First-principles data

With DFT (PBEsol), we obtain for monoclinic Mn₂P₂O₇ (P2₁/c, no. 14) a net magnetic moment of 0.91 μB/atom.
With DFT (PBEsol), we obtain for tetragonal Nb₄CrCuB₄ (P4/m, no. 83) a density of states within about 0.2 eV of the Fermi level of 0.243 states/eV per atom.
Calculations on Pb2FeTaO6 (Pmm2) (+2% uniaxial strain along [001], other dimensions held) with mBEEF (remark: not the ground state) yield a largest spin moment on one atom of 4.125 μB. Experimentally, unstrained Pb2FeTaO6 (alloy, R3m) has an ordered moment of 3.08 μB (for Fe, 10 K, neutron powder diffraction).
Calculations on tetragonal CaNiO₂ (P4/mmm, no. 123) with SCAN (remark: doubtful: it includes the strain energy of another functional's geometry) yield a formation energy of -2.17 eV/atom.
Calculations on monoclinic C₁₀H₈I₂N₂Pd (C2/c, no. 15) with rVV10 yield a volume of 12.7 Å³/atom. Experiment gives it a volume of 13.17 Å³/atom (293 K, diffraction).
With DFT (PBEsol), we obtain for orthorhombic UIrSi (Pnma, no. 62) (under biaxial strain of +1.5% in the (001) plane) a volume of 17.5 Å³/atom.
With DFT (PBEsol), we obtain for cubic VFe₃ (Pm3̄n, no. 223) (remark: doubtful) a lowest optical phonon at the zone centre (negative if imaginary) of 153.1 cm⁻¹.
With vdW-DF2, we obtain for orthorhombic C₁₈Br₆ (Fdd2, no. 43) (P = 4.5 GPa) a volume of 16.8 Å³/atom. When C18Br6 (Fdd2) at ambient pressure is measured, the volume is 19.28 Å³/atom (150 K, diffraction).
Calculations on ZrGe2 (P6/mmm) with hybrid DFT (HSE06) (remark: doubtful: it includes the strain energy of another functional's geometry) yield a formation energy of -0.09 eV/atom.
Calculations on TaCo3Si5 (Imm2) with DFT (r2SCAN) yield a density of states within about 0.2 eV of the Fermi level of 0.374 states/eV per atom.
With hybrid DFT (HSE06), we obtain for cubic Li₃BiO₄ (I4̄3m, no. 217) a density of 6.006 g/cm³, a mean distance to the nearest neighbour of 2.002 Å, a lattice constant a of 8.662 Å and a mean distance from the Bi site to its 3 nearest neighbours of 2.002 Å.
Calculations on Cr2FeGaN (P4/mmm) with hybrid DFT (HSE06) yield a computed band gap of 0.00 eV.
With hybrid DFT (HSE06), we obtain for tetragonal MnCo₃Pt₂Ni₂ (P4̄m2, no. 115) (P = 12 GPa) a net magnetic moment of 1.52 μB/atom.
With DFT (LDA), we obtain for tetragonal Ag₃In₂Sn₂ (I4mm, no. 107) (under biaxial strain of +2% in the (001) plane) a density of states within about 0.2 eV of the Fermi level of 0.339 states/eV per atom.
With HSE06+D3(BJ), we obtain for orthorhombic AgAuS (Ima2, no. 46) an onset of strong absorption (10 per μm) of 2.095 eV, a reflectance at 589 nm of 31.04 %, a refractive index at 589 nm of 3.442, an extinction coefficient at 589 nm of 0.482, a refractive index at 193 nm of 1.727 and an extinction coefficient at 193 nm of 1.687.
With mBEEF, we obtain for tetragonal Ag₂CoSiTe₄ (I4̄2m, no. 121) (under biaxial strain of +0.8% in the (001) plane) a density of states within about 0.2 eV of the Fermi level of 0.191 states/eV per atom, a spin polarisation near the Fermi level of -87.61 % and a largest spin moment on one atom of 2.303 μB.